Computed values

Task: estimate the DFT-r2SCAN result for cubic BaF2 (space group #225).
Answer: density 4.90 g/cm3, formation energy with respect to competing phases -848 meV per atom and cohesive energy 5.45 eV/atom
Experiment gives BaF2 (Fm-3m) a density of 4.9 g/cm³ and a cohesive energy of 1533 kJ/mol (atomization energy of the solid, per formula unit).

Q: What does DFT-r2SCAN give for the (100) surface of tetragonal Pd5FeAs (space group #123)?
A: The surface energy is 1.48 J m⁻².

Task: estimate the DFT-r2SCAN result for orthorhombic MnTaP (space group #62).
Answer: maximum on-site magnetic moment 2.31 Bohr magnetons, saturation magnetization 0.00 T, absolute spin polarisation at the Fermi level 0.00 % and energy of the lowest non-ferromagnetic order relative to the ferromagnetic state -114 meV per magnetic atom

Q: What does DFT-HSE06 give for Gd3YO6 (space group R-3)?
A: The theoretical minimum direct band gap is 5.52 eV, the density is 7.01 g/cm3 and the formation energy with respect to competing phases is 13 meV per atom.

Task: estimate the r2SCAN+rVV10 result for orthorhombic Ca4NH5 (space group #71).
Answer: average volume per atom 14.9 Å^3/atom

Task: estimate the DFT-r2SCAN result for tetragonal PtLa2BaO5 (space group #127).
Answer: rigidity modulus 50 GPa and elastic modulus 133 GPa

Task: estimate the DFT-r2SCAN result for hexagonal Al3Ti10Sb3 (space group #189).
Answer: rigidity modulus 61 GPa and elastic modulus 158 GPa

Task: estimate the DFT-r2SCAN result for the (100) surface of orthorhombic W3O8 (space group #65).
Answer: surface energy 0.63 J m⁻²

Task: estimate the DFT-HSE06 result for cubic ZrSr6O8 (space group #225).
Answer: theoretical energy gap 5.30 eV

Q: What does r2SCAN+U give for monoclinic Rb2MnH3P2O8F2 (space group #4)?
A: The density is 3.34 g/cm3 and the formation energy with respect to competing phases is -9 meV per atom.

Task: estimate the DFT-HSE06 result for tetragonal CoCs3F5 (space group #140).
Answer: theoretical energy gap 4.95 eV

Task: estimate the DFT-HSE06 result for Li2CaSiO4 (space group I-42m).
Answer: formation enthalpy -2.78 eV/atom

Task: estimate the DFT-r2SCAN result for rhombohedral Th2CN (space group #166).
Answer: theoretical energy gap 0.00 eV

Task: estimate the DFT-r2SCAN result for tetragonal RuCoGdGe2 (space group #119).
Answer: rigidity modulus 76 GPa and elastic modulus 193 GPa

Q: What does DFT-r2SCAN give for cubic Ir6Y2B (space group #225)?
A: The average volume per atom is 15.3 Å^3/atom.

Task: estimate the DFT-r2SCAN result for shandite-type Sn2Ni3S2 (space group #166).
Answer: average volume per atom 16.3 Å^3/atom
Experimentally, it has a volume of 16.25 Å³/atom (diffraction).

Q: What does r2SCAN+rVV10 give for Sb6O13 (space group Cm)?
A: The theoretical energy gap is 2.23 eV.

Q: What does DFT-r2SCAN give for Heusler SnPd2Sc?
A: The average volume per atom is 17.5 Å^3/atom.
As measured, SnPd2Sc (Fm-3m) has a volume of 17.19 Å³/atom (diffraction).

Task: estimate the diffusion Monte Carlo on cohesion (with LDA's fixed nodes, against r2SCAN) result for Cs2PBr5 (space group I4mm).
Answer: DMC correction to E_coh 0.03 eV/atom

Task: estimate the DFT-r2SCAN result for the (0001) surface of hexagonal Bi3Pt2 (space group #194).
Answer: work function 4.10 eV

Q: What does DFT-r2SCAN give for Ra3Ge4P6 (space group P21/m)?
A: The theoretical minimum direct band gap is 0.89 eV.

Q: What does a photovoltaic cell's simulation (drift-diffusion, with HSE06's gap and AMSET on r2SCAN's bands) give for monoclinic InSb3Se6 (space group #11)?
A: The photovoltaic efficiency η in sunlight is 0.744 %, the J–V curve fill factor under solar irradiation is 34 %, the short-circuit current per unit incident power under solar illumination is 341 mA/W and the open-circuit voltage (VOC) in sunlight is 0.06 V.

Task: estimate the DFT-r2SCAN result for rhombohedral TaLuC2 (space group #166).
Answer: theoretical energy gap 0.00 eV

Task: estimate the DFT-r2SCAN result for the (201) surface of SrAu3Ge (space group P4/nmm).
Answer: surface energy 0.62 J m⁻²